CsLi2CuO2 (I4/mmm); AM05 (remark: doubtful); hole eff. mass (directional harmonic avg.) 2.671 m_0
trigonal GaInP<sub>2</sub> (P3m1, #156), (0001) biaxial strain, ε = +0.8%; DFT (PBEsol) (remark: without LO-TO splitting); highest-frequency Γ mode without LO–TO splitting 349 1/cm; vs measured: unstrained GaInP2 (alloy, F-43m): highest zone-centre phonon 372 cm⁻¹ (infrared transmission)